Computed values

MgBe3Te4 (Pmn21)
functional: HSEsol
magnetic moment per atom: 0.00 Bohr magnetons per atom

Cs4NiPdSbP3 (Amm2)
functional: DFT-r2SCAN
Debye-averaged speed of sound: 1.56 km/s
longitudinal sound velocity along the fastest direction: 2.98 km/s
minimum sound velocity over all directions: 1.06 km/s
polycrystalline acoustic impedance: 11.9 MRayl
κ_min (Cahill, 300 K): 0.29 W m-1 K-1

Ga₃KP₄Zn (No. 156)
functional: DFT-PBEsol
ΔE_f: -0.39 eV per atom

BaSb₂Sc (No. 14), (100) face
functional: r2SCAN+rVV10
specific surface energy: 0.59 J/m²

CdO₂Sr (No. 59)
functional: DFT-r2SCAN
atomic volume: 14.9 Å3/atom

La3Au3As4 (I-43d)
functional: a learned potential, quasi-harmonic to first order, on a structure that the potential relaxed and DFT didn't
average linear thermal expansion coefficient at 300 K (machine-learning potential): 12.2 ppm/K
mean linear thermal expansion coefficient from 300 to 1000 K predicted by a machine-learning potential: 12.5 ppm/K
mean Grüneisen constant at 300 K using a machine-learned force field: 2.00
thermal pressure coefficient at 300 K from a machine-learning potential: 3.49 MPa/K
MLIP-predicted coefficient of thermal expansion α_a at 300 K: 12.2 ppm/K
α_b (300 K, MLIP): 12.2 ppm/K

AuSeTl (No. 61), temperature: 300
functional: Boltzmann equation in PET-MAD, on a structure that the potential relaxed and DFT didn't
κ_C/(κ_P + κ_C) at 300 K (phonon BTE, ML potential): 34.00 %
relative contribution of four-phonon processes to the scattering of heat-carrying modes at 300 K, from the Boltzmann transport equation with a machine-learned potential: 25.0 %
Λ_50 at 300 K (phonon BTE, MLIP): 1.5 nm
κ_L along a at 300 K (MLIP, BTE): 0.18 W m-1 K-1
MLIP-BTE κ_l ∥ b at 300 K: 0.20 W m-1 K-1
lattice thermal conductivity along [001] at 300 K obtained by solving the BTE with MLIP force constants: 0.63 W m-1 K-1

KTiAs (P4/nmm)
functional: DFT-r2SCAN
modulus of rigidity (G): 7 GPa
Young's modulus (Y): 18 GPa

SeZn (No. 136)
functional: DFT-r2SCAN
density: 5.01 g cm⁻³
cohesive energy: 2.80 eV per atom
observed: SeZn (F-43m): cohesive energy 124.5 kcal/mol; SeZn (cubic, F-43m): density 5.26 g/cm³

2H beta-GaSe
functional: HSE06+D3
calculated bandgap: 1.76 eV
observed: band gap 2.0 eV

BO₉P₂Ta (No. 120)
functional: DFT-r2SCAN
atomic volume: 12.2 Å3/atom

BIr₃Y (No. 221)
functional: r2SCAN+rVV10
magnetic moment per atom: 0.00 Bohr magnetons per atom

Be₆NiRh₂ (No. 164)
functional: DFT-r2SCAN
modulus of rigidity (G): 70 GPa
Young's modulus (Y): 186 GPa

B₂Cr (No. 194), (11-20) face, non-spin-polarized
functional: DFT-r2SCAN
specific surface energy: 3.00 J/m²

Sb₂SiZn (No. 122), gap: own, wavelength: 589, thickness: 500
functional: r2SCAN with independent particles and r2SCANh's gap, where absorption reaches 1 per μm
remark: by direct transitions alone, 0.32 eV above the indirect gap
optical absorption edge taken at α = 1 μm⁻¹: 1.57 eV

S₂SeZr (No. 11)
functional: r2SCAN+rVV10
ΔE_f: -1.39 eV per atom

AgSe (No. 61), (010) face
functional: DFT-r2SCAN
specific surface energy: 0.28 J/m²

NbSe2I2 (C2/m)
functional: DFT-HSE06
calculated bandgap: 1.82 eV

AuGe (No. 51)
functional: DFT-r2SCAN
magnetic moment per atom: 0.00 Bohr magnetons per atom

Al₂HfZn (No. 123)
functional: G0W0 from r2SCAN
excited-electron lifetime at 2 eV from one-shot GW: 12.7 fs
inelastic mean free path (IMFP) of 2 eV electrons from G₀W₀: 7.6 nm
inelastic mean free path (IMFP) of 5 eV electrons from G₀W₀: 1.6 nm
G0W0 hole lifetime at 2 eV: 14.3 fs
hot-hole inelastic mean free path λ_h at 2 eV from one-shot GW: 9.2 nm

Bi₂CCa₆ (No. 225), (100) face
functional: DFT-r2SCAN
remark: may be polar
specific surface energy: 0.76 J/m²

InMg₃N (No. 221)
functional: DFT-r2SCAN
atomic volume: 16.6 Å3/atom

C₄LaSr (No. 74)
functional: DFT-r2SCAN
density: 4.27 g cm⁻³
cohesive energy: 6.24 eV per atom
electronic DOS g(E_F): 0.19 per eV per atom

Lu2W3O12 (P-421m)
functional: r2SCANh
calculated E_g (direct): 5.59 eV
density: 6.55 g cm⁻³
formation energy ΔE_cp relative to the most competing phases: 19 meV per atom

AlMg₂N₁₂Ti₉ (No. 10)
functional: DFT-r2SCAN
ratio of the two largest principal plasma energies (smaller/larger): 0.72
solar absorptivity of a planar surface: 43 %
visible light transmittance of a film 10 nm thick: 71 %
localised surface plasmon Q factor (−ε_1/ε_2) for 633 nm light: 0.78
reflectance at 633 nm: 51 %
reflectance difference between polarizations at 633 nm: 26 points

Fe₃Rh (No. 225), (111) face
functional: DFT-r2SCAN
specific surface energy: 2.56 J/m²

KBa11Ru4H24O3F (Pm)
functional: Meep, on r2SCAN with the gap of HSE06
wire grid polarizer contrast ratio at 193 nm: 44.6 dB
TM transmittance of the wire-grid polarizer at 193 nm: 27 %

Ca₂CoO₆V (No. 14)
functional: r2SCAN+U
bulk modulus: 200 GPa

LiTe₃ (No. 229), (110) face
functional: r2SCAN+rVV10
specific surface energy: 0.45 J/m²

AsCuNa₂S₄ (No. 5)
functional: DFT-r2SCAN
atomic volume: 22.0 Å3/atom

BiI₂Sb₃ (No. 12)
functional: r2SCAN+rVV10
density: 6.27 g cm⁻³
formation energy ΔE_cp relative to the most competing phases: 43 meV per atom
cohesive energy: 2.49 eV per atom
electronic DOS g(E_F): 0.03 per eV per atom

Cu₄O₄PbSr (No. 2), temperature: 300
functional: r2SCAN+U
κ_L along c at 300 K (r2SCAN+U, phonon BTE): 0.90 W m-1 K-1